Simulation summary

compound & case & theory & volume [Å³/atom] & experiment \\
\hline
w-BN & -2.4% axial strain in the [11-20] direction & DFT-PBE & 5.8 & unstrained BN (F-43m): volume = 5.91 Å³/atom (diffraction) \\